Calculated properties

PET-OMat-S (machine-learned potential) gives Ti3Pt (space group No. 223) (-1.5% uniaxial strain along [111]) a total energy per atom referenced to zero strain of 1.777 meV atom⁻¹ and a σ (uniaxial, tension positive) of -2.305 GPa.
DFT (PBEsol) predicts that AlInO3 (space group No. 161) has a unit-cell parameter a of 5.150 Å, a length of lattice vector c of 13.34 Å, a density ρ of 6.172 g/cm³, a mean distance to the closest neighbouring atom of 1.935 Å, a shortest In–X distance (X in the first shell) of 2.105 Å and a maximum first-shell In–neighbour separation r_max of 2.285 Å.
PET-OMat-S (machine-learned potential) gives ZrSiSe4 (space group No. 115) (at 1 GPa) a mean atomic volume of 23 Å³ per atom.
DFT (PBE) predicts that BaAu4Bi2 (space group No. 166) (-1% biaxial strain in the (0001) plane) has a unit-cell parameter a of 4.881 Å, a length of lattice vector c of 28.39 Å, a density ρ of 11.42 g/cm³, a mean distance to the closest neighbouring atom of 2.963 Å, a shortest Bi–X distance (X in the first shell) of 2.864 Å and a maximum first-shell Bi–neighbour separation r_max of 3.033 Å.
PBE0@PBE predicts that BaSrHfZrO6 (space group No. 129) (+3% shear strain between [001] and [110]) has a theoretical E_gap of 5.9 eV.
PET-OMat-S (machine-learned potential) predicts that BaHfSb2 (space group No. 139) has a formation energy per atom of -0.6 eV per atom.
DFT (PBEsol) predicts that Ti2Mo3Ni (space group P3m1) (at 10 GPa) has a D(E) averaged from about 0.2 eV below to about 0.2 eV above E_F of 1.099 states/eV per atom.
DFT (r2SCAN) predicts that PdPb2 (space group No. 140) has a mean atomic volume of 24 Å³ per atom. Experimentally, it has a volume of 22.95 Å³/atom (diffraction).